Ga2PtNiN in P4/mmm, at 10 GPa
functional: r²SCAN
unit cell dimension a: 4.032 angstrom
c-axis lattice parameter: 3.687 angstrom
volumetric mass density: 11.28 g/cm³
mean NN distance: 2.090 angstrom
mean Ga-site bond distance (CN = 2): 2.016 angstrom

Bi3SbSeTe5 in No. 6, +1% biaxial strain in the (001) plane, other dimensions held
functional: rev-vdW-DF2
remark: doubtful: the gap is so narrow that the bands may be crossed or inverted
calculated minimum direct band gap: 0.094 eV

Na2SiMoN4 in No. 82, +1.5% biaxial strain in the (001) plane
functional: HSE06
calculated band gap: 3.53 eV

Hf2Ti2IrCu in P4/mmm
functional: HSE06
DOS within ~0.2 eV of E_F: 0.353 states/eV per atom

RbCuC2 in No. 131
functional: HSE06
unit cell dimension a: 4.943 angstrom
c-axis lattice parameter: 8.509 angstrom
volumetric mass density: 2.764 g/cm³
mean NN distance: 1.913 angstrom
experiment: a = 4.936, c = 8.173 Å (10 K, time-of-flight neutron powder diffraction)

HfPdRuGa in No. 216
functional: HSE06
cell volume per atom: 15.6 Å3/atom

CoPt3Ni4 in No. 44, +2% biaxial strain in the (100) plane, other dimensions held
functional: PET-OMat-S (machine-learned potential)
E_strain: 13.80 meV/atom
average in-plane stress (tensile positive): 8.279 GPa

Zr2Rh4NiIr in No. 65
functional: vdW-DF-C09
remark: doubtful: it includes the strain energy of another functional's geometry
formation energy from the elements: -0.68 eV/atom

Ru3AlCo3 in No. 160, -3.6% uniaxial strain along [0001]
functional: r²SCAN
remark: not the ground state; doubtful
E_strain: 19.63 meV/atom
tension-positive uniaxial stress: -12.82 GPa

TlNaZn3O4 in No. 8
functional: MACE-MPA-0 (machine-learned potential)
remark: without LO-TO splitting
highest-frequency Γ mode without LO–TO splitting: 516 1/cm

Zr2TiVS8 in No. 164
functional: rev-vdW-DF2
bulk modulus B: 40 GPa

Ag3AuSb4Te4 in No. 2, P-1 order with 50% unlike pairs
functional: r²SCAN
remark: doubtful: it includes the strain energy of another functional's geometry
ΔE relative to the Cm configuration: -2.145 meV/atom